MACE-MPA-0 (machine-learned potential) gives monoclinic ZnGa2Te2Se2 (space group C2, monoclinic) a heat of formation of -0.53 eV atom⁻¹.
r²SCAN gives ZrCuGe (space group P63/mmc) a lattice parameter a of 4.092 angstrom, a unit-cell parameter c of 6.757 angstrom, a density ρ of 7.708 g/cm³ and a nearest-neighbor distance averaged over all atoms of 2.543 angstrom.
PET-OMat-S (machine-learned potential) predicts that tetragonal LaCo2Ga2B (space group P4/mmm, tetragonal) has a cell volume per atom of 15.3 Å^3/atom.
PET-OMat-S (machine-learned potential) gives hexagonal Mg5ZnO6 (space group P-6m2, hexagonal) (P = 2 GPa) a κl,avg (300 K) of 28.23 W m-1 K-1, a κL perpendicular to c at room temperature of 26.19 W m-1 K-1, a lattice thermal conductivity in the c direction at room temperature of 32.32 W m-1 K-1 and a Tr(κL)/3 at room temperature with zero isotopic mass variance of 29.41 W m-1 K-1.
As measured, NiAs2 (Pnnm) has a volume of 16.29 Å³/atom (diffraction). r²SCAN predicts that monoclinic NiAs2 (nickel diarsenide) (space group C2/c, monoclinic) has a cell volume per atom of 17.6 Å^3/atom.
r²SCAN gives orthorhombic ordered Mg0.25Zn0.75Se (space group Amm2, orthorhombic) an electron band mass of 0.16 m₀.
LDA gives hexagonal TiVAlN (space group P-6m2, hexagonal) (in the TiTaAlN lattice) a density of states within about 0.2 eV of the Fermi energy of 0.693 states/eV per atom.
mBEEF gives rhombohedral ScBi3Se6 (space group R3m, rhombohedral) (remark: doubtful: it includes the strain energy of another functional's geometry) a heat of formation of -0.66 eV atom⁻¹.
PBEsol predicts that trigonal HfMoSi2C4 (space group P3m1, trigonal) (remark: without LO-TO splitting) has a highest-frequency Γ mode without LO–TO splitting of 878 cm⁻¹.
TASK predicts that tetragonal Ge2SiC (space group P-4m2, tetragonal) has a density of states within about 0.2 eV of the Fermi energy of 0.026 states/eV per atom.
PBEsol gives B7P2Bi3Sb2 (space group R3m) a cell volume per atom of 17.0 Å^3/atom.
In experiments on In0.5Ga0.5N (alloy, wurtzite, P63mc), the band gap is 1.75 eV (film, 295 K, optical absorption). r²SCAN0 gives rhombohedral ordered In0.5Ga0.5N (space group R3m, rhombohedral) (+1% equibiaxial strain in (0001)) a computed band-gap energy of 2.13 eV.
HSE06 predicts that A15 V3Pt (space group Pm-3n, cubic) ([110] axis strained uniaxially by -1.5%) has a lowest optical phonon frequency at Γ (imaginary shown as negative) of 116.5 cm⁻¹.
r²SCAN predicts that cubic ordered Ba0.5Sr0.5Si2 (space group F-43m, cubic) has an electron band mass of 0.19 m₀.
WC predicts that MgHfIrZn (space group F-43m) (on the lattice of MgTiIrZn) has a density of states within about 0.2 eV of the Fermi energy of 0.529 states/eV per atom and an average electron speed at the Fermi level of 4.890 10⁵ m/s.
RPA@PBEsol predicts that CrP4 (space group Immm) (remark: doubtful: it includes the strain energy of another functional's geometry) has a heat of formation of 0.16 eV atom⁻¹.